{"compound": "PbSnSTe(11-20) slab", "space_group": "R3m", "system": "8.8 Å film", "method": "DFT-LDA", "EA [eV]": 4.04}
{"compound": "ZnO", "space_group": "F-43m", "system": "(110) surface, 6.5 Å film", "experimental value": "ZnO (P63mc): ionisation energy 7.82 eV (photoemission threshold)", "method": "HSE06@PBE", "ionization potential (IP) [eV]": 7.52}
{"compound": "NbPt2Si3", "space_group": "Pmc21", "system": "neutral platinum-site vacancy (10-fold site), 24-atom cell", "method": "r2SCAN meta-GGA", "density of electronic states g(E) within roughly 0.4 eV on either side of the Fermi level [states/eV per atom]": 0.341}
{"compound": "YCuOTe", "space_group": "P3m1", "system": "(11-20) surface, 8.0 Å film", "method": "DFT (PBE)", "EA [eV]": 2.52}
{"compound": "B20 cobalt monosilicide", "space_group": "P213", "system": "substitutional manganese on the cobalt site, 1 in 16", "method": "DFT (PBEsol)", "remark": "doubtful: the moment doesn't fit the electron count, so bands are partly filled on this k-mesh", "net magnetic moment of the simulation cell (spin only) [Bohr magnetons]": 1.475, "highest spin magnetic moment among all atomic sites [Bohr magnetons]": 0.511}
{"compound": "NbMoS4", "system": "sheet", "method": "DFT (PBEsol)", "E_vac − E_F [eV]": 6.06}
{"compound": "Al8C3Ge3", "space_group": "Cm", "method": "DFT-LDA", "E_form [eV atom⁻¹]": 0.13}
{"compound": "ordered Hf0.5Ti0.5Si(010) slab", "space_group": "P21/m", "system": "7.4 Å film", "method": "PET-OMat-S (machine-learned potential)", "surface energy [J/m2]": 1.84}
{"compound": "PdSeS", "space_group": "P21/c", "system": "neutral palladium antisite on the selenium site, 24-atom cell, from the pure elements", "method": "DFT-LDA", "remark": "doubtful: it includes the strain energy of another functional's geometry", "defect formation enthalpy ΔH_f [eV]": 1.85}
{"compound": "TiSnS4", "space_group": "C2/m", "system": "sheet, 1 layer", "method": "r2SCAN+rVV10", "ionization potential (IP) [eV]": 6.65}
{"compound": "MgZn4S5", "space_group": "I-4", "method": "PBEsol+D3", "effective mass of electrons [m₀]": 0.18}
{"compound": "rhombohedral diantimony triselenide", "system": "two-dimensional structure, 1 layer", "experimental value": "bulk Sb2Se3 (phase not stated): band gap 1.2 eV (direct, approximate value)", "method": "DFT-LDA", "calculated energy band gap [eV]": 0.50}
{"compound": "TaWS2Se2", "space_group": "P-6m2", "system": "substitutional bismuth on the selenium site, 1 in 8", "method": "r2SCAN+rVV10", "remark": "doubtful: the cells may differ in a second way, such as a distortion that only some of them made, so their differences needn't come from the stated change", "density of electronic states g(E) within roughly 0.4 eV on either side of the Fermi level [states/eV per atom]": 0.431}
{"compound": "ScAl5N6(010) slab", "space_group": "C2/m", "system": "8.8 Å film", "method": "DFT (PBEsol)", "calculated energy band gap [eV]": 0.71}
{"compound": "ordered Bi2S0.5Se0.5Te2", "space_group": "C2/m", "system": "two-dimensional structure, 1 layer", "method": "r2SCAN+rVV10", "ionization potential (IP) [eV]": 5.63}
{"compound": "lithium hydride", "space_group": "R-3m", "system": "substitutional zinc on the lithium site, under -2.4% of biaxial strain in the (111) plane, 1 in 16", "method": "DFT (PBE)", "remark": "doubtful: it includes the strain energy of another functional's geometry", "substitutional energy [eV]": 2.68}
{"compound": "ordered Ge0.125Sn0.875", "space_group": "P-43m", "system": "neutral germanium interstitial, 32-atom cell", "method": "RPBE", "density of electronic states g(E) within roughly 0.4 eV on either side of the Fermi level [states/eV per atom]": 0.235}
{"compound": "Sc4SeTe5", "space_group": "Cm", "system": "sheet, 1 layer", "method": "DFT-LDA", "EA [eV]": 5.24}
{"compound": "MoPt(100) slab", "space_group": "Pmma", "system": "11.2 Å film", "method": "DFT (PBE)", "E_vac − E_F [eV]": 5.08}
{"compound": "Ba2SnO4", "space_group": "I4/mmm", "system": "(001) surface, 20.2 Å film", "method": "MACE-MPA-0 (machine-learned potential)", "surface energy [J/m2]": 0.52}
{"compound": "InGaSeTe", "system": "sheet", "method": "HSE06@PBE", "calculated widest band gap in the vicinity of the Fermi level [eV]": 1.173, "calculated highest occupied to lowest unoccupied eigenvalue gap [eV]": 1.173}
{"compound": "ordered As2Se0.5S2.5", "system": "two-dimensional structure", "method": "DFT (PBEsol)", "ionization potential (IP) [eV]": 5.62}
{"compound": "NiFe", "system": "(110) film, about 9 Å thick ({100} on the underlying cubic axes), with Ru for the outermost Fe", "method": "DFT (PBE)", "E_vac − E_F [eV]": 4.80}
{"compound": "V2RuFe", "space_group": "P4/mmm", "method": "DFT (PBEsol)", "mean atomic volume [Å^3/atom]": 12.3}
{"compound": "InAlO3(11-20) slab", "space_group": "R3m", "system": "11.5 Å film", "method": "DFT (PBE)", "mean nearest-neighbour distance [Å]": 1.914, "film thickness measured between the outermost atomic centers [Å]": 11.28, "shortest interatomic distance [Å]": 1.720}
{"compound": "Nb4C3N2", "space_group": "C2/m", "method": "RPBE", "remark": "doubtful: it includes the strain energy of another functional's geometry", "E_form [eV atom⁻¹]": -0.44}
{"compound": "LaYGeI2", "space_group": "R3m", "method": "PBE+D3(BJ)", "calculated energy band gap [eV]": 0.23}
{"compound": "alpha-strontium disilicide", "experimental value": "SrSi2 (I41/amd): formation enthalpy -120.9 kJ/mol (298 K, Knudsen effusion mass spectrometry and weight loss)", "method": "revTPSS", "remark": "doubtful: it includes the strain energy of another functional's geometry", "E_form [eV atom⁻¹]": -0.44}
{"compound": "MgAu2Al", "space_group": "P63/mmc", "system": "substitutional zinc on the aluminum site, 1 in 8", "method": "DFT (PBE)", "substitutional energy [eV]": 0.32}
{"compound": "Co2GeSi", "space_group": "P21", "method": "PBE0", "calculated widest band gap in the vicinity of the Fermi level [eV]": 0.796, "calculated highest occupied to lowest unoccupied eigenvalue gap [eV]": 0.796}
{"compound": "Si2COS", "space_group": "Cc", "method": "DFT-LDA", "remark": "doubtful: it includes the strain energy of another functional's geometry", "E_form [eV atom⁻¹]": -0.96}
{"compound": "Al3As2Sb", "space_group": "P3m1", "system": "substitutional beryllium on the aluminum site (next to 4 As), 8.33% Be", "method": "DFT (PBE)", "calculated widest band gap in the vicinity of the Fermi level [eV]": 0.788, "calculated highest occupied to lowest unoccupied eigenvalue gap [eV]": 0.000}